DFT results

formula, space group, system, functional, result, expt.
zinc tin oxide ZnSnO3, "R32, #155", "point defect Ge(Sn), 7.14% Ge", hybrid DFT (HSE06), cell parameter a 5.247 Å; c lattice constant 14.18 Å; average distance from the dopant site to its 6 nearest neighbors 1.931 Å; relative change in volume per atom -0.951 %, -
SrScPO, Pmc21, "S substituting for O, 1 in 8", DFT (r2SCAN), cell parameter a 4.628 Å; unit cell dimension b 6.859 Å; c lattice constant 6.123 Å; average distance from the dopant site to its 2 nearest neighbors 2.448 Å; relative change in volume per atom 2.268 %, -
Cl2NbSe2, "P-1, #2", -, r²SCAN+D3(BJ), cell parameter a 6.347 Å; unit cell dimension b 6.539 Å; c lattice constant 7.292 Å, "a = 6.35, b = 6.538, c = 7.261 Å (diffraction structure determination, on the paper's own axes)"
MgCd2SeTe2, P1, "I substituting for Se (next to 2 Cd and 2 Mg), 1 in 6", DFT (r2SCAN), cell parameter a 4.582 Å; unit cell dimension b 9.105 Å; c lattice constant 10.13 Å; average distance from the dopant site to its 4 nearest neighbors 3.097 Å; relative change in volume per atom 2.965 %, -
N2TeZr2, "P63/mmc, #194", "point defect Bi(Te), 1 in 6", DFT (r2SCAN), cell parameter a 3.691 Å; c lattice constant 14.29 Å; average distance from the dopant site to its 18 nearest neighbors 3.438 Å; relative change in volume per atom 0.660 %, -
Ba2Al3 intermetallic, "P-1, #2", -, DFT (r2SCAN), cell parameter a 6.917 Å; unit cell dimension b 6.918 Å; c lattice constant 7.799 Å, -
As2Ga2In3Sb3, "C2, #5", "point defect Se(As) (next to 4 In), 1 in 6", DFT (r2SCAN), cell parameter a 6.242 Å; unit cell dimension b 31.08 Å; c lattice constant 4.437 Å; average distance from the dopant site to its 4 nearest neighbors 2.776 Å; relative change in volume per atom 1.019 %, -
RbH2SeI, Pmma, -, DFT (r2SCAN), cell parameter a 10.14 Å; unit cell dimension b 5.326 Å, -